{"compound": "rhombohedral AlBi₂O₆Sc", "space_group": "R3, #146", "method": "vdW-DF-C09", "bulk modulus B0 [GPa]": 151}
{"compound": "Fe2O3", "space_group": "R-3c", "system": "-1% biaxial strain in the (0001) plane", "method": "DFT-PBEsol", "calculated bandgap [eV]": 0.0, "measured": "unstrained Fe2O3 (hematite (corundum type), R-3c): band gap = 2.0 eV (literature experiment)"}
{"compound": "trigonal C₃Nb₄Ta₂", "space_group": "P3̄m1, #164", "system": "ε_[11̄00] = +0.75%, uniaxial", "method": "rev-vdW-DF2", "volume per atom [A^3/atom]": 14}
{"compound": "cubic vanadium carbide", "system": "+2% isotropic strain within the (001) plane", "method": "rev-vdW-DF2", "density of states within about 0.2 eV of the Fermi energy [states/eV per atom]": 0.591, "mean Fermi velocity ⟨vF⟩ [10⁵ m/s]": 4.511, "strain-induced change in total energy [meV per atom]": 15.59, "mean in-plane stress (negative in compression) [GPa]": 13.31}